Calculated properties

TiIrRhIn in I$\bar{4}$m2, -1% isotropic strain within the (001) plane by DFT-LDA => DOS near E$_{F}$ (about ±0.2 eV) 0.317 states/eV per atom, ⟨v$_{F}$⟩ 6.377 10⁵ m/s, strain energy 2.745 meV/atom, average of the two in-plane principal stresses (tension taken as positive) -2.744 GPa
Cu$_{2}$MgGeTe$_{4}$ in I$\bar{4}$2m by MN15 => average volume per atom 28 Å^3/atom
black elemental phosphorus in Cmce, uniaxial [100] strain of -2.25% by r²SCAN+D4 => average volume per atom 20 Å^3/atom; vs measured: unstrained P (Cmce): volume = 19.03 Å³/atom (293 K, diffraction)
Be2SiGeP3Sb in P1 by DFT (r2SCAN) => formation enthalpy -0.2 eV/atom
SrMgNH in R3m by hybrid DFT (HSE06) => formation enthalpy -0.5 eV/atom
CaAlAg$_{4}$ in F$\bar{4}$3m by hybrid DFT (HSE06) (remark: doubtful: it includes the strain energy of another functional's geometry) => formation enthalpy -0.1 eV/atom
GaAl$_{2}$N$_{3}$ in P3m1 by PET-OMat-S (machine-learned potential) => average volume per atom 11 Å^3/atom
barium carbodiimide in R$\bar{3}$m, +1% isotropic strain within the (0001) plane by hybrid DFT (HSE06) => theoretical E$_{g}$ 4.0 eV
RhNa$_2$CsCl$_6$ in #148 by DFT (r2SCAN) => low-frequency dielectric constant 5
Cd$_{2}$In$_{3}$AlO$_{8}$ in R$\bar{3}$m by DFT (PBEsol) => average volume per atom 13 Å^3/atom
Y3GaSe2 in Immm by hybrid DFT (HSE06) (remark: without LO-TO splitting) => top zone-centre optical mode 210 cm^-1
RbScO$_{2}$ in I$\bar{4}$2d by DFT (PBEsol) => formation enthalpy -2.8 eV/atom
IrCu$_{2}$ in P$\bar{6}$2m by DFT-LDA => DOS near E$_{F}$ (about ±0.2 eV) 0.636 states/eV per atom
SrZn$_{2}$Ag$_{3}$ in P6/mmm, constrained to the SrMg$_{2}$Ag$_{3}$ lattice by DFT (r2SCAN) => room-temperature resistivity 15 micro-ohm cm
KInCl2 in R-3m by hybrid DFT (HSE06) => average volume per atom 42 Å^3/atom
MgAg$_{2}$Sn in P4/mmm by WC => DOS near E$_{F}$ (about ±0.2 eV) 0.305 states/eV per atom